First-principles data

compound & space group & case & theory & result & measured \\
\hline
BaCaHf$_2$O$_6$ (barium calcium hafnium oxide) & P4/mmm, No. 123 & - & revPBE & computed VBM–CBM gap 3.68 eV & - \\
Ta$_2$GeTe & Imm2, No. 44 & (010)-plane biaxial strain: +1.5% & PBEsol & longest Ge bond length in the first coordination shell 2.653 Å; ε$_⊥$ (normal to the (010) plane) -1.481 % & - \\
potassium hexachlorotantalate(IV) & Fm$\bar{3}$m, No. 225 & at p = 2 GPa & PBEsol & electronic density of states near the Fermi level (within about 0.2 eV) 0.689 states/eV per atom & - \\
SnSi$_3$Ge$_4$ & Amm2, No. 38 & ε = +2.4% along [010], all other strain components zero & GFN1-xTB (tight binding) & computed VBM–CBM gap 0.00 eV & - \\
boron arsenide & - & 2D sheet & PBE & ionisation energy 4.92 eV & - \\
distrontium rhodate & I4/mmm, No. 139 & - & LDA+U & electronic density of states near the Fermi level (within about 0.2 eV) 0.627 states/eV per atom; near-E$_F$ spin polarization -6.97 %; largest local spin magnetic moment μ$_{spin}$ 0.219 μ_B & - \\
2H-tin disulfide & P$\bar{3}$m1, No. 164 & at p = 6 GPa & LDA & computed lowest direct bandgap 1.272 eV & SnS2 (P-3m1) at ambient pressure: smallest direct gap = 2.88 eV (optical measurement) \\
Ti$_8$Si$_5$Ge$_3$ & P2/m, No. 10 & - & PET-MAD-S 1.6 (machine-learned potential) & average volume per atom 15.0 Å³ per atom & - \\